Crystal & Space group & System & experimental value & Theory & Remark & Result \\
\hline
PbCu$_2$O$_3$ & Cmmm, orthorhombic & - & - & GGA-PBEsol & - & mean density of states in a window of roughly ±0.2 eV centred on E$_F$ 0.324 states/eV per atom; isotropic shear modulus μ (Hill approximation) 38.70 GPa; Hill-averaged Young's modulus 103.6 GPa; ν$_{VRH}$ 0.339; isotropic aggregate V$_P$ 4.499 km s⁻¹; v$_t$ (polycrystal) 2.221 km s⁻¹ \\
SrCa$_4$Ag$_5$ & P4/mmm, tetragonal & - & - & HISS & - & calculated electronic band gap 0.0 eV \\
MnPdNiGa & I-4m2, tetragonal & biaxially strained by +2% in the (001) plane, cell otherwise fixed & - & PBEsol+DMFT & - & calculated electronic band gap 0.0 eV \\
Sn$_2$VTe$_4$ & P-1, triclinic & - & - & HSE & - & net magnetic moment μ 0.0 Bohr magnetons per atom \\
CeIrAl$_4$Ga$_2$ & P4/mmm, tetragonal & - & - & PET-OMat-S (machine-learned potential) & - & bulk modulus B 89 GPa \\
Ti2FeCo & P4/mmm & - & - & rMS-RPBEl & - & mean density of states in a window of roughly ±0.2 eV centred on E$_F$ 0.518 states/eV per atom; ⟨v$_F$⟩ 3.568 10⁵ m/s; spin polarization around the Fermi energy 56.33 %; largest single-site spin moment (m$_{max}$) 1.097 Bohr magnetons \\
PdIr3GeSi3 & R3 & - & - & PET-OMat-S (machine-learned potential) & without LO-TO splitting & highest optical phonon frequency at Γ 306 1/cm \\
TiIr2Al & Fm-3m & - & - & PET-OMat-S (machine-learned potential) & - & average volume per atom 15 Å³/atom \\
CsPbCO$_3$H & P-6m2, hexagonal & - & - & LDA & - & average volume per atom 17 Å³/atom \\
lutetium iodide (LuI$_3$) & P6$_3$/m, hexagonal & - & LuI3 (R-3): band gap = 4.2 eV & SCAN+rVV10 & - & calculated E$_g$^dir 2.642 eV \\
Al10 As2 Ga1 In1 N10 & #1 & +2% uniaxial strain along [100] & - & r²SCAN & - & mean density of states in a window of roughly ±0.4 eV centred on E$_F$ 0.036 states/eV per atom; strain energy 2.760 meV per atom; uniaxial stress σ (positive in tension) 3.657 GPa \\
C$_6$H$_4$ClNO$_2$ & P-1, triclinic & at 1.5 GPa & - & M08-HX & - & calculated E$_g$^dir 7.070 eV \\
Mg$_4$ZnSeTe$_4$ & Cm, monoclinic & - & - & optB88-vdW+U & - & calculated electronic band gap 2.0 eV \\
Au$_2$N$_2$C$_2$SO & Pm, monoclinic & - & - & HSE06+D3(BJ) & - & calculated E$_g$^dir 3.008 eV; hole effective mass (harmonic mean over directions) 0.907 m0 \\
ScAgCu$_4$ & F-43m, cubic & - & - & r²SCAN & - & lowest q = 0 optical phonon frequency ν$_{opt}$ (minus sign if imaginary) 109.9 1/cm \\
hexagonal niobium diboride & - & - & - & LDA & - & mean density of states in a window of roughly ±0.2 eV centred on E$_F$ 0.353 states/eV per atom; ⟨v$_F$⟩ 8.057 10⁵ m/s \\
SiGe$_2$P$_4$ & P2$_1$/m, monoclinic & - & - & PET-OMat-S (machine-learned potential) & - & ΔE$_f$ 0.2 eV atom⁻¹ \\
Ag$_6$HgGa & P4/mmm, tetragonal & - & - & GGA-PBEsol & - & average volume per atom 17 Å³/atom \\
LaZn$_2$GaAl & Imm2, orthorhombic & ε$_{biax}$ = +0.5% in the (001) plane & - & v2-sregTM & - & mean density of states in a window of roughly ±0.2 eV centred on E$_F$ 0.296 states/eV per atom \\
Ta$_7$Pd$_6$ & R-3m, rhombohedral & - & - & GGA-PBEsol & without LO-TO splitting & highest optical phonon frequency at Γ 338 1/cm \\
CaCrF6 & R-3 & - & - & HSE & doubtful: it relaxed to a cell whose proportions differ from the given one's by over 8% & isotropic shear modulus μ (Hill approximation) 14.91 GPa; Hill-averaged Young's modulus 26.46 GPa; elastic stiffness constant C$_{11}$ 26.40 GPa; elastic stiffness constant C$_{12}$ -14.99 GPa; elastic stiffness constant C$_{13}$ 5.12 GPa; elastic stiffness constant C$_{33}$ 34.96 GPa \\
Ga2Al2N3P & Cm & +2% uniaxial strain along [001] & - & MS2 & - & calculated electronic band gap 0.0 eV \\
CoAu$_2$In$_2$ & P3m1, trigonal & - & - & HSEsol & - & calculated electronic band gap 0.0 eV \\
Ba$_3$Mg$_2$Cu$_2$Bi$_4$ & P-3m1, trigonal & ε$_{biax}$ = +1% in the (0001) plane & - & r²SCAN & - & strain energy 1.600 meV per atom; mean in-plane stress σ$_∥$ (positive = tensile) 0.878 GPa \\
Mg$_2$SiGeP$_2$As$_2$ & C2, monoclinic & C2-ordered, unlike-pair fraction 50% & - & M05-2X & - & calculated electronic band gap 3.9 eV \\
HfSn$_2$S$_6$ & - & free-standing 2D crystal, +1.2% equibiaxial in-plane strain & - & r²SCAN & - & mean NN distance 2.567 Å; thickness d from the bottommost to the topmost atom 2.884 Å; shortest center-to-vertex distance in the Sn coordination polyhedron 2.573 Å; longest center-to-vertex distance in the Sn coordination polyhedron 2.607 Å \\
SnSi$_3$ & P3m1, trigonal & - & - & r²SCAN & - & average volume per atom 23 Å³/atom \\
Ca2AuZn2Sb3 & P63/mmc & at 0.5 GPa & - & GGA-PBEsol & - & average volume per atom 25 Å³/atom \\
magnesium orthostannate (Mg$_2$SnO$_4$) & C2/m, monoclinic & +0.75% uniaxial strain parallel to [100] & - & MVS & - & hole effective mass (harmonic mean over directions) 2.354 m0 \\
TaTiAl10 & R-3 & -1.5% biaxial strain in the (11-20) plane, other dimensions held & - & r²SCAN & - & mean density of states in a window of roughly ±0.4 eV centred on E$_F$ 0.412 states/eV per atom; strain energy 6.756 meV per atom; mean in-plane stress σ$_∥$ (positive = tensile) -4.638 GPa \\
Zn$_2$In$_2$GaGe & P-1, triclinic & P-1-ordered, unlike-pair fraction 67% & - & LDA & - & mean density of states in a window of roughly ±0.4 eV centred on E$_F$ 0.362 states/eV per atom \\
CsCl-type NiMn & - & - & volume = 13.23 Å³/atom (diffraction) & r²SCAN & - & average volume per atom 12 Å³/atom \\